{"compound": "szomolnokite (FeSO4·H2O)", "space_group": "#15", "method": "GGA-PBEsol", "isotropic shear modulus [GPa]": 26.3, "isotropic Young's modulus [GPa]": 67.6, "isotropic Poisson's ratio": 0.283, "elastic constant C11 [GPa]": 136, "elastic constant C12 [GPa]": 60.5, "elastic constant C13 [GPa]": 33.6}
{"compound": "cubic Sr", "space_group": "#225", "observed": "shear modulus = 6.03 GPa, Young's modulus = 16 GPa (fcc), Poisson's ratio = 0.28 (fcc, polycrystal), C11 = 14.7 GPa (single crystal, 298 K), C12 = 12.04 GPa (from measured phonon spectra)", "method": "LAK", "isotropic shear modulus [GPa]": 4.68, "isotropic Young's modulus [GPa]": 12.4, "isotropic Poisson's ratio": 0.331, "elastic constant C11 [GPa]": 14.9, "elastic constant C12 [GPa]": 10.9, "elastic constant C13 [GPa]": 10.9}
{"compound": "ordoñezite (ZnSb2O6)", "observed": "volume = 11.19 Å³/atom (diffraction)", "method": "r²SCAN", "volume [Å³ per atom]": 11.3}
{"compound": "orthorhombic Li2SiO3", "space_group": "#36", "method": "r²SCAN", "calculated least direct gap [eV]": 6.36}
{"compound": "L12 TaRh3", "space_group": "Pm-3m", "observed": "volume = 14.38 Å³/atom (diffraction)", "method": "r2SCAN+D4", "volume [Å³ per atom]": 14.3}
{"compound": "half-Heusler CoZrSb", "observed": "a = 6.068 Å (half-Heusler)", "method": "revPBE", "lattice constant a [Å]": 6.128}
{"compound": "cubic NaClO3", "observed": "bulk modulus = 25.6 GPa (298 K, adiabatic)", "method": "PET-OMAD, Reuss's bound at 300 K, on a structure that the potential relaxed and DFT didn't", "bulk modulus [GPa]": 20}
{"compound": "Sr2(VO)3(SeO3)5", "space_group": "Pnma", "method": "LAK", "remark": "in its own antiferromagnetic order", "magnetic moment [μB per atom]": 0.00}
{"compound": "triclinic BaPdI4O12", "space_group": "#1", "system": "at the r2SCAN geometry", "observed": "band gap = 1.97 eV (UV-vis diffuse reflectance)", "method": "DD-r2SCANH with spin-orbit coupling", "calculated band gap [eV]": 4.91}
{"compound": "tetragonal SnZnSb2", "space_group": "#122", "observed": "a = 6.284, c = 12.556 Å (295 K, powder XRD)", "method": "B3LYP", "lattice constant a [Å]": 6.431, "lattice constant c [Å]": 12.897}
{"compound": "hexagonal Na2O2", "space_group": "#189", "method": "vdW-DF3-opt2", "calculated least direct gap [eV]": 2.27}
{"compound": "pyrite FeS2", "space_group": "#205", "observed": "a = 5.41 Å (pyrite)", "method": "HSE06+D3", "lattice constant a [Å]": 5.349}